Computed values

DFT-PBE gives CuGaSSe [Cc] a CBM effective mass of 0.07 m_e.
HSE06@PBE gives the (100) surface of ordered Na0.5Li0.5GaTe2 [I-4] (film thickness 16.9 Å) an electron affinity of 3.5 eV.
DFT (r2SCAN) predicts that WFe2Al [Fm-3m] (remark: not the ground state) has an electronic DOS in a window of about ±0.2 eV centered on the Fermi energy of 0.704 states/eV per atom, a ⟨vF⟩ of 1.943 10⁵ m/s, a spin polarization near the Fermi level of 92.51 % and a highest spin magnetic moment among all atomic sites of 0.694 μ_B.
SevenNet-l3i5 (machine-learned potential) predicts that a neutral Ge vacancy (site 2 of 5) in Ge5C [P-1] (24-atom cell, Ge-rich) has a formation energy of 1.5 eV.
PBE+D3(BJ) gives a Sb-on-Te substitution (Sb(Te)) (site 2 of 6) in ordered Hf0.5Zr0.5Se0.5Te1.5 [P3m1] (1 of 18 replaced) a substitutional energy of 1.3 eV.
DFT-PBEsol gives the (100) surface of ordered ZnS0.6Te0.4 [C2] (film thickness 13.4 Å) an electron affinity of 4.3 eV.
DFT (LDA) gives NaTaO3 [R3c] a V/N of 12 Å³/atom. As measured, NaTaO3 (Pnma) has a volume of 12.54 Å³/atom (diffraction).
PBE0@PBE gives the (010) surface of Cd2Zn2Se3Te [Cm] (6.3 Å film) an ionization energy of 6.5 eV.
DFT (r2SCAN) predicts that B20 MnSi [P213] has an electronic DOS in a window of about ±0.4 eV centered on the Fermi energy of 0.389 states/eV per atom, a spin polarization near the Fermi level of -26.63 % and a highest spin magnetic moment among all atomic sites of 2.265 μ_B. In the lab, it shows an ordered moment of 0.4 μB (B20, for Mn, approximate, helical ordered state).
DFT (LDA) gives a two-dimensional structure of vanadium(IV) sulfide (VS2) [P-3m1] (thickness 1 layer) a work function φ of 5.7 eV.
MACE-MPA-0 (machine-learned potential) predicts that zinc tin trioxide (ZnSnO3) [R32] has a V/N of 12 Å³/atom.
AM05 predicts that the (001) surface of Zintl phase sodium thallide (film thickness 11.2 Å) (remark: doubtful) has an electronic DOS in a window of about ±0.2 eV centered on the Fermi energy of 0.424 states/eV per atom.
DFT-PBE gives the (10-10) surface of 2H-carborundum [P63mc] (d_slab = 13.3 Å, hydrogen termination) a calculated band gap Eg of 2.6 eV. Experiment gives bulk SiC (2H, P63mc) a band gap of 3.2 eV.
DFT-PBE gives a neutral P-on-Al antisite (next to 3 As and 1 P) in Al2PAs [P3m1] (under +1.2% of biaxial strain in the (0001) plane, 36-atom cell) a mean outward displacement of first-shell atoms from the defect site of 0.048 Å and a maximum change in position of a host atom of 0.066 Å.
DFT-PBEsol gives a slab model of the (0001) surface of elemental ruthenium (Ru) (approximately 9 Å thick, with Pt on the outermost Ru sites) a work function φ of 5.7 eV.
optB88-vdW gives a neutral Al-on-Ni antisite (Al(Ni)) in NiCuAl [P3m1] (27-atom supercell) (remark: doubtful: the average over energy may be far from the value at the Fermi level itself, and can even change the other way) an electronic DOS in a window of about ±0.4 eV centered on the Fermi energy of 0.517 states/eV per atom.
DFT (LDA) predicts that a neutral Al vacancy (V(Al)) in zinc-blende aluminum monophosphide (32-atom supercell) has a mean outward displacement of first-shell atoms from the defect site of -0.113 Å and a maximum change in position of a host atom of 0.113 Å.
DFT-PBEsol gives an As-on-Sb substitution (As(Sb)) in copper manganese antimonide (MnCuSb) [F-43m] (1 of 8 replaced) (remark: not the ground state) an electronic DOS in a window of about ±0.4 eV centered on the Fermi energy of 0.528 states/eV per atom, a spin polarization near the Fermi level of -32.52 %, a total spin magnetic moment of the cell of 33.95 μ_B and a highest spin magnetic moment among all atomic sites of 3.828 μ_B.
PET-OMAD-S (machine-learned potential) predicts that a neutral interstitial B atom (B(i)) in Zr3Ti2Si3 [P63/mcm] (32-atom supercell, elemental reference states) has a formation energy of -0.9 eV.
MACE-MPA-0 (machine-learned potential) predicts that the (0001) surface of Pt2Ga3 [P-3m1] (film thickness 5.2 Å) has a specific surface energy of 0.8 J/m2.
PET-OMAD-S (machine-learned potential) predicts that LaY3Se4 [Pm-3m] has a formation enthalpy of -1.8 eV per atom.
DFT (r2SCAN) predicts that a neutral Ir vacancy in IrPt7 [Cmmm] (32-atom cell) has an electronic DOS in a window of about ±0.4 eV centered on the Fermi energy of 1.367 states/eV per atom.
MS2 gives the (001) surface of Zn2As3I [C2/c] (film thickness 3.9 Å) an electron affinity of 3.7 eV.
DFT (r2SCAN) predicts that a neutral Ge-on-Hg antisite (Ge(Hg)) in stannite Cu2HgGeS4 [I-42m] (+1.5% biaxial (001) strain, 32-atom supercell, elemental reference states) (remark: doubtful: it includes the strain energy of another functional's geometry) has a formation energy of 0.9 eV.
HSE06@PBE gives a two-dimensional structure of barium tin tetrafluoride (BaSnF4) [P4/nmm] (thickness 1 layer) a calculated direct band gap of 5.570 eV.
DFT-PBE gives the (100) surface of GeHfO4 [Cmmm] (film thickness 13.1 Å) a mean NN distance of 1.916 Å, a film thickness (nucleus to nucleus) of 12.68 Å and a shortest interatomic contact of 1.792 Å.
HSE06@PBE predicts that the (010) surface of Na5LiC6 [Imm2] (film thickness 18.2 Å) has an electron affinity of 1.1 eV.
rev-vdW-DF2 gives a two-dimensional structure of alpha-germanium(II) selenide (thickness of 3 layers) a cleaving energy of 0.5 J/m2.
PBE+D3(BJ) predicts that ordered In0.5Al0.25Ga0.25S0.375Se0.625 [Pm] has an average distance from Ga to its 4 nearest neighbors of 2.514 Å and an average distance from Al to its 4 nearest neighbors of 2.439 Å.
PBE+D3(BJ) gives a two-dimensional structure of dibismuth tritelluride (Bi2Te3) [R-3m] (thickness of 2 layers) a calculated direct band gap of 0.591 eV. In experiments on bulk Bi2Te3 (R-3m), the smallest direct gap is 0.18 eV.
MACE-MPA-0 (machine-learned potential) gives a two-dimensional structure of SnSb2Te4 [R-3m] (thickness 1 layer) (remark: doubtful: it includes the strain energy of another functional's geometry) a formation enthalpy of -0.2 eV per atom.
DFT (LDA) predicts that a Te-on-As substitution (Te(As)) in Ga2NAs [R3m] (25% Te doping) has an electronic DOS in a window of about ±0.4 eV centered on the Fermi energy of 0.167 states/eV per atom.